Simulation summary

compound	symmetry	system	measured	functional	remark	average volume per atom [Å³/atom]
galena (PbS)	Fm-3m	-	volume = 25.98 Å³/atom (200 K, diffraction)	PBE	-	27.4
TaPbCSn	Pmm2	at 10 GPa	-	PBE	-	19.0
cubic NiSb	F-43m	-	NiSb (P63/mmc): volume = 17.28 Å³/atom (diffraction)	PBEsol	-	22.2
rhombohedral W$_6$Cr$_7$	R-3m	ε$_{biax}$ = +1.5% in the (0001) plane	-	PBE	-	14.0
hexagonal Cu$_2$Cd$_5$	P6$_3$/mmc	ε_[0001] = +1.5%, uniaxial	-	PBE+D3(BJ)	-	18.0
orthorhombic IrNiGe$_2$	Pmc2$_1$	-	-	LDA	-	14.0
tetragonal CsRbFe$_2$F$_8$	P4/nmm	-	-	PBE+U	-	16.7
trigonal Ga$_4$Al$_2$SbAs$_5$	P3m1	-	-	PBEsol	-	23.8
zinc-blende SiGe	-	at 1 GPa	-	LDA	-	20.5
BaPbF2I2	R-3m	-	-	SevenNet-0 (machine-learned potential)	-	33.6
rhombohedral LaTaP$_2$Cl$_2$	R-3m	at 2 GPa	-	PET-MAD-S 1.6 (machine-learned potential)	doubtful: it relaxed to a cell whose proportions differ from the given one's by over 8%	22.3
ScGaN2	Fd-3m	-	-	MACE-MPA-0 (machine-learned potential)	-	10.6